Calculations on a neutral Te vacancy (site 1 of 3) in a sheet of Bi4SeTe5 (20-atom cell) with DFT-PBE (remark: doubtful) yield an E_vac − E_VBM of 4.78 eV. Calculations on Cl replacing Br (Cl_Br) in a sheet of MoAsBr (1 of 12 replaced) with DFT-PBEsol yield an energy of substitution of -0.59 eV. Calculations on a sheet of trigonal SiSSe [P3m1, #156] (3 monolayers) with r2SCAN+rVV10 (remark: doubtful) yield an E_vac − E_VBM of 6.26 eV. With PET-OMat-S+D3(BJ) (machine-learned potential), we obtain for a sheet of BiSbTe3 [P2/m] (1 layer) a formation enthalpy of -0.10 eV per atom. Calculations on the (10-11) surface of rhombohedral Cu4Pt [R-3m, #166] (6.8-Å-thick slab) with DFT-PBEsol yield a calculated bandgap of 0.00 eV. With DFT-PBEsol, we obtain for a (11-20) film of LiInS2 (about 8 Å thick (on the ordered crystal's own axes), with O for the outermost S) an E_vac − E_VBM of 5.81 eV. Calculations on a neutral vacancy on the As sublattice (V_As) in tetragonal Al4P3As [P-4m2, #115] (biaxially strained by +1.5% in the (001) plane, cell of 32 atoms) with DFT (LDA) yield a calculated HOMO-LUMO gap of 0.000 eV. With PET-OMat-S (machine-learned potential), we obtain for tetragonal AuAg2Pt3 [P4/mmm, #123] a V/N of 16.6 A^3/atom. With DFT-HSE06, we obtain for monoclinic Sn2SSe3 [Pm, #6] a calculated bandgap of 1.21 eV. Calculations on the (0001) surface of hcp Ti (15.8-Å-thick slab) with DFT (LDA) yield a workfunction of 4.66 eV. When the (0001) surface of Ti (P63/mmc) is measured, the work function is 4.45 eV ((0001) face). Calculations on hexagonal MoO3 [P6/mmm, #191] with r2SCANh yield a calculated bandgap of 0.77 eV. In the lab, MoO3 (orthorhombic layered, Pnma) shows a band gap of 3.0 eV. With DFT-PBE, we obtain for monoclinic TiSiN2O [Cm, #8] an average ε∞ of 5.365 and an orientationally averaged refractive index in the long-wavelength limit of 2.316. With DFT-PBE, we obtain for the (1 0 0) surface of orthorhombic PdPtGe2 [Pmn21, #31] (3.6-Å-thick slab) (remark: doubtful: it includes the strain energy of another functional's geometry) a surface formation energy of 0.84 J/m2. Calculations on a neutral Li-on-Al antisite (site 2 of 2) in Pd3Li3Al2 [Pmm2] (32-atom cell) with DFT-PBE yield an average DOS within approximately ±0.4 eV of the Fermi level of 0.393 states/eV per atom. With DFT-PBE, we obtain for Fe substituting for Mo in MoCoAl2 [P4/mmm] (1 in 8) an average DOS within approximately ±0.4 eV of the Fermi level of 0.627 states/eV per atom, a spin polarization ratio near the Fermi energy of 4.71 %, a total magnetic moment per cell of 6.211 μB and a largest local spin magnetic moment μ_spin of 2.544 μB. With PET-OMAD-S (machine-learned potential), we obtain for MgZnCd8Se10 [Pm] a formation enthalpy of -0.63 eV per atom. With DFT (LDA), we obtain for a (11-20) film of LuB2 (about 10 Å thick, with Zr for the outermost Lu) an average DOS within approximately ±0.2 eV of the Fermi level of 0.438 states/eV per atom. With DFT-PBE, we obtain for neutral antisite Ni on the Si sublattice (Ni_Si) in tetragonal Ni2ScSi2 [I4/mmm, #139] (25-atom simulation cell) an average DOS within approximately ±0.4 eV of the Fermi level of 0.684 states/eV per atom. Calculations on hexagonal Nb3TiC2N2 [P-6m2, #187] with DFT-PBE yield a V/N of 10.7 A^3/atom. Calculations on the (0001) surface of WMo2 [P-3m1] (8.2 Å film) with r2SCAN+rVV10 yield a calculated bandgap of 0.00 eV. Calculations on the (1 0 0) surface of orthorhombic Ga2InP2As [Imm2, #44] (8.1-Å-thick slab) with PBE+D4 yield an E_vac − E_VBM of 5.19 eV. Calculations on MgZnSi2P3N [P1] with DFT-r2SCAN yield a me* of 0.31 m_e. Calculations on the (10-10) surface of rhombohedral Mo3CP2 [R32, #155] (6.2-Å-thick slab) with MACE-MPA-0 (machine-learned potential) yield a surface formation energy of 2.04 J/m2. Calculations on hexagonal ZrHfN2 [P-6m2, #187] with PET-OMat-S (machine-learned potential) yield a V/N of 11.9 A^3/atom. With PET-OMAD-S (machine-learned potential), we obtain for α-Pt2Si (remark: doubtful) a V/N of 15.2 A^3/atom. In the lab, Pt2Si (I4/mmm) shows a volume of 15.49 Å³/atom (diffraction). Calculations on the (0 0 1) surface of NaCl-type LaSb (16.4-Å-thick slab) with rev-vdW-DF2 (remark: doubtful: it includes the strain energy of another functional's geometry) yield a surface formation energy of 0.66 J/m2. Calculations on monoclinic Mo5Ti2 [C2/m, #12] with DFT-PBE (remark: doubtful: it includes the strain energy of another functional's geometry) yield a formation enthalpy of -0.10 eV per atom. With DFT (LDA), we obtain for monoclinic ZnCdSb3I [Cc, #9] a VRH shear modulus G of 18.05 GPa, an isotropic Young's modulus in the Voigt–Reuss–Hill (VRH) scheme of 45.94 GPa, a Poisson's ratio from the Hill-averaged bulk and shear moduli of 0.273, a longitudinal acoustic velocity (polycrystalline average) of 3.032 km/s and a polycrystalline transverse sound velocity of 1.695 km/s. Calculations on the (11-20) surface of rhombohedral Ga5P4As [R3m, #160] (5.9-Å-thick slab) with DFT-r2SCAN yield an EA of 4.87 eV. With DFT-PBE, we obtain for P replacing Si (P_Si) in 3C-SiC [F-43m, #216] (1 of 16 replaced) (remark: doubtful: it includes the strain energy of another functional's geometry) an energy of substitution of 1.63 eV. With DFT-PBE, we obtain for SnGeSi4N8 [Pm] a calculated largest gap near EF of 2.807 eV and a calculated HOMO-LUMO gap of 2.807 eV. Calculations on orthorhombic CuCoSi2 [Pmn21, #31] with DFT (LDA) yield an average DOS within approximately ±0.2 eV of the Fermi level of 0.388 states/eV per atom.